When MnFeCo3PtNi2 (P2/m) (+3.6% biaxial strain in the (001) plane) is calculated with DFT-r2SCAN, the net magnetic moment μ is 1.74 μB per atom.
When Pd6Cu2B (Fm-3m) (biaxial ε_∥ = +1%, (001) plane) is calculated with DFT-r2SCAN, the reflectance at 589 nm is 62.11 %, the index of refraction at 589 nm is 2.205, the imaginary part of the refractive index at 589 nm is 3.607, the index of refraction at 193 nm is 1.450 and the imaginary part of the refractive index at 193 nm is 1.473.
When Al2B4PAs5 (Cm) is calculated with DFT-HSE06, the calculated band gap E_g is 1.21 eV.
We ran DFT (LDA) on MnFe5Ga4 (P4/mmm) (+3.38% shear strain between [100] and [001]) and found that its N(E) within ~0.2 eV of E_F is 1.221 states/eV per atom, its spin polarization ratio near the Fermi energy is -17.08 % and its maximum local spin moment is 1.886 μB.
When Pd2CdIn5 (Amm2) (at a pressure of 3 GPa) is calculated with DFT-PBEsol, the calculated band gap E_g is 0.00 eV.
When CuAlSiTe4 (I-4) is calculated with mTASK, the m_h* (harmonic average over directions) is 0.458 m₀.
We ran DFT-PBEsol on Ag3Sn4 (R-3m) and found that its heat of formation is 0.07 eV/atom.
When Pd3In2 (P-3m1) is calculated with DFT-r2SCAN, the heat of formation is -0.43 eV/atom.
When SrYFe2O5 (P4/mmm) is calculated with WC (remark: doubtful: it includes the strain energy of another functional's geometry), the heat of formation is -2.25 eV/atom.
We ran DFT-HSE06 on GaB2N2As (Fmm2) and found that its calculated min. direct gap is 1.878 eV and its m_h* (harmonic average over directions) is 0.970 m₀.
When TiTa3B4 (Pmm2) (ε_[001] = -2.4%, uniaxial) is calculated with PET-OMat-S (machine-learned potential), the V/N is 11.0 Å³ per atom.
When FeRh4ZnSn2 (P4/mmm) is calculated with DFT-r2SCAN (remark: not the ground state), the V/N is 15.0 Å³ per atom.
We ran PET-OMAD-S (machine-learned potential) on K2InH5 (P4/mmm) and found that its heat of formation is -0.08 eV/atom.
We ran DFT-r2SCAN on Sc3Au2Cu (P-3m1) and found that its incompressibility is 108 GPa.
We ran DFT (LDA) on LiHfPd2 (Fm-3m) and found that its heat of formation is -0.62 eV/atom.
When Hf3Si4C7 (R3m) is calculated with DFT-HSE06, the calculated band gap E_g is 1.61 eV.
We ran DFT-r2SCAN on Cu2Ag (P63/mmc) and found that its heat of formation is 0.20 eV/atom.
We ran DFT-HSE06 on Mg3Zn3S4Se2 (P3m1) (-1% uniaxial strain along [1-100]) and found that its mean transverse strain ε_trans is 0.318 %.
When BaPbNCl (Pmm2) is calculated with rVV10, the heat of formation is -0.71 eV/atom.
When Mg2Cu3Si-type Mn2Co3Ge (biaxial ε_∥ = -1.5%, (11-20) plane) is calculated with r²SCAN+rVV10, the net magnetic moment μ is 2.12 μB per atom.
When BaCuGa2 (Cmcm) is calculated with r²SCAN+SOC, the V/N is 22.8 Å³ per atom.
When Sc2ZrCo3 (P4/mmm) is calculated with DFT-PBEsol, the v_L (polycrystal) is 5.664 km s⁻¹, the S-wave velocity of the polycrystalline material is 3.011 km s⁻¹ and the Debye temperature (elastic) is 406.6 K.
We ran DFT-r2SCAN on layered perovskite Sr2VO4 (biaxial ε_∥ = -0.75%, (001) plane) and found that its lattice constant a is 3.770 Å, its cell parameter along the c axis is 12.81 Å, its crystallographic density D_x is 5.293 g cm⁻³, its nearest-neighbor distance averaged over all atoms is 2.099 Å, its shortest bond length from Sr to its first coordination sphere is 2.502 Å and its first-shell Sr bond distance (max.) is 2.669 Å. In the lab, unstrained Sr2VO4 (tetragonal K2NiF4-type, I4/mmm) shows a = 3.835, c = 12.565 Å (ceramic, powder diffraction).
We ran DFT-r2SCAN on TiCo5Pt4 (P4/mmm) and found that its net magnetic moment μ is 0.99 μB per atom.
We ran SOGGA on LaZnGe2 (P21/m) and found that its N(E) within ~0.2 eV of E_F is 0.351 states/eV per atom.
We ran DFT-PBEsol on NbMoAl6 (P4/mmm) and found that its N(E) within ~0.2 eV of E_F is 0.496 states/eV per atom, its shear modulus (VRH average) is 88.83 GPa, its Young's modulus E in the Hill approximation is 219.9 GPa, its C11 is 212.3 GPa, its C12 is 140.9 GPa and its C13 is 68.71 GPa.
We ran PET-OMat-S (machine-learned potential) on Sn4GeSe5 (I4) and found that its V/N is 27.1 Å³ per atom.
When Hf5Sb4 (I4/m) is calculated with DFT-r2SCAN, the crystallographic density D_x is 10.08 g cm⁻³, the nearest-neighbor distance averaged over all atoms is 2.919 Å, the lattice constant a is 10.95 Å, the cell parameter along the c axis is 3.790 Å and the avg. NN distance at the Sb site (6 neighbors) is 2.945 Å.
When Hf2CoCu3Al2 (P3m1) (ε_[11-20] = -0.8%, uniaxial) is calculated with DFT-r2SCAN, the V/N is 14.7 Å³ per atom.
When TiRuAl (Amm2) (+3% strain along [001], no Poisson relaxation) is calculated with rev-vdW-DF2, the N(E) within ~0.4 eV of E_F is 1.005 states/eV per atom, the strain energy is 9.714 meV/atom and the σ (uniaxial, tension positive) is 6.852 GPa.
We ran HSE06+D3 on C4H10F4GeS2 (P21/c) and found that its calculated min. direct gap is 6.008 eV.
We ran HSEsol on TiGa7 (Fm-3m) and found that its incompressibility is 86 GPa.